When TaScP2 in P4/mmm, no. 123 is calculated with r2SCAN+SOC, the atomic volume is 17.0 Å³ per atom. When HfTaNbAl9 in Fmm2 is calculated with PBEsol, the atomic volume is 16.0 Å³ per atom. When LuLi2O6I in R-3, no. 148 (8 GPa) is calculated with vdW-DF-C09, the atomic volume is 10.8 Å³ per atom. When AlGaNP in P3m1, no. 156 (4.5 GPa) is calculated with PET-OMat-S (machine-learned potential), the atomic volume is 15.3 Å³ per atom. When AlZn2Ta in P4/mmm, no. 123 is calculated with r2SCAN, the atomic volume is 14.9 Å³ per atom. We ran HSE06 on SnMg4SSe4 in R3m, no. 160 and found that its atomic volume is 21.3 Å³ per atom. When Al3Pd4 in Immm, no. 71 is calculated with r2SCAN, the atomic volume is 14.6 Å³ per atom. When β-plumbic oxide in P42/mnm, no. 136 ((100) in-plane biaxial strain of -2.4%) is calculated with HSE12s, the atomic volume is 13.4 Å³ per atom. Experiment gives unstrained PbO2 (P42/mnm) a volume of 13.87 Å³/atom (diffraction). We ran rVV10 on HfNbTa2N4 in Pmm2, no. 25 and found that its atomic volume is 11.5 Å³ per atom. When CsRbTl2Hg2S4 in P2 (+0.5% biaxial strain in the (001) plane) is calculated with PET-OMat-S (machine-learned potential), the atomic volume is 39.1 Å³ per atom. When Mg5S2Se2Te in R3m is calculated with r2SCAN+D3(BJ), the atomic volume is 25.7 Å³ per atom. We ran vdW-DF2 on GaAlNb3Ta5Ge2 in P1, no. 1 and found that its atomic volume is 18.1 Å³ per atom. We ran PBEsol on ZnFeLa2O6 in R-3, no. 148 and found that its atomic volume is 11.4 Å³ per atom. When SnMg4Se2Te3 in R3m, no. 160 is calculated with HISS, the atomic volume is 25.0 Å³ per atom. When ScZr2Al in I4/mmm is calculated with PET-MAD-S 1.6 (machine-learned potential), the atomic volume is 21.3 Å³ per atom. When Cu2ScY in Fm-3m, no. 225 is calculated with r2SCAN, the atomic volume is 18.9 Å³ per atom. When In3Sc2La in P4/mmm, no. 123 is calculated with r2SCAN, the atomic volume is 25.0 Å³ per atom. When CuBO2 in I-42d is calculated with HISS, the atomic volume is 8.0 Å³ per atom. When HgCd2MgS4 in I-42m, no. 121 ((001) in-plane biaxial strain of +0.5%) is calculated with r2SCAN, the atomic volume is 24.9 Å³ per atom. We ran PBEsol+D3 on BaSrO4 in Cmmm (-1% biaxial strain in the (100) plane) and found that its atomic volume is 14.7 Å³ per atom. When AlB2P3 in P3m1 is calculated with r2SCAN, the atomic volume is 14.4 Å³ per atom. When YNiSi in P63/mmc is calculated with PET-OMat-S (machine-learned potential), the atomic volume is 18.2 Å³ per atom. We ran r2SCAN on MgSeO4 (magnesium selenate) in I-4, no. 82 and found that its atomic volume is 18.5 Å³ per atom. We ran r2SCAN-L on AgAu3 in Pmm2, no. 25 (1.5 GPa) and found that its atomic volume is 17.8 Å³ per atom. When PbCl4 (tetrachloroplumbane) in C2/c, no. 15 (4.5 GPa) is calculated with HSE06+D3(BJ), the atomic volume is 23.9 Å³ per atom. In the lab, PbCl4 (C2/c) at ambient pressure shows a volume of 30.40 Å³/atom (150 K, diffraction). We ran PBEsol on Ga3AlPAs3 in P3m1 and found that its atomic volume is 22.0 Å³ per atom. We ran PBEsol on PtZn in P4/nmm and found that its atomic volume is 14.3 Å³ per atom. In experiments on PtZn (P4/mmm), the volume is 14.40 Å³/atom (diffraction). We ran PBEsol on CdPd2Pt in P4/mmm, no. 123 and found that its atomic volume is 15.6 Å³ per atom. When GaB2 in P6/mmm, no. 191 is calculated with r2SCAN, the atomic volume is 9.4 Å³ per atom. When TiHf4Sc in Amm2, no. 38 ((100) in-plane biaxial strain of -2.4%) is calculated with TM, the atomic volume is 20.6 Å³ per atom. We ran r2SCAN on MoCl3 (molybdenum(III) chloride) in R-3c, no. 167 and found that its atomic volume is 22.6 Å³ per atom. As measured, MoCl3 (C2/c) has a volume of 22.32 Å³/atom (diffraction). We ran PET-OMAD-S (machine-learned potential) on LiAg2SbTe4 in I-42m, no. 121 and found that its atomic volume is 32.1 Å³ per atom.